{"compound": "CdGa2S4", "space_group": "Fd-3m", "system": "under uniaxial strain of +2.4% in the [001] direction, other dimensions fixed", "lab value": "unstrained CdGa2S4 (I-4): hole mass 0.59 m_e (single crystal, 10 K, analysis of measured exciton spectra)", "method": "mBJ", "remark": "doubtful", "hole mass (harmonic mean over directions) [m_e]": 0.858}
{"compound": "AlN3Sc2", "space_group": "Immm", "system": "+3% biaxial (001) strain at constant perpendicular cell length", "method": "PBEsol", "hole mass (harmonic mean over directions) [m_e]": 0.426, "energy relative to the unstrained cell [meV/atom]": 29.40, "mean in-plane stress, positive in tension [GPa]": 14.54}
{"compound": "Al5NP4", "space_group": "R3m", "method": "PBE", "hole mass (harmonic mean over directions) [m_e]": 0.380}
{"compound": "ordered Cd0.5Zn0.5Hf2O5", "space_group": "Amm2", "method": "PBEsol", "remark": "doubtful", "hole mass (harmonic mean over directions) [m_e]": 2.368}
{"compound": "GeSi3", "space_group": "P3m1", "method": "LDA", "remark": "doubtful: the gap is so narrow that the bands may be inverted", "hole mass (harmonic mean over directions) [m_e]": 0.207}
{"compound": "AsIn7P6", "space_group": "R3m", "method": "PBE+D3(BJ)", "hole mass (harmonic mean over directions) [m_e]": 0.115}
{"compound": "MgO3Si", "space_group": "C2/m", "system": "(001) plane strained biaxially by +4.5%", "method": "PBE", "remark": "doubtful", "hole mass (harmonic mean over directions) [m_e]": 3.193}
{"compound": "HgS6Zn5", "space_group": "P3m1", "method": "LDA (VWN)", "hole mass (harmonic mean over directions) [m_e]": 0.432}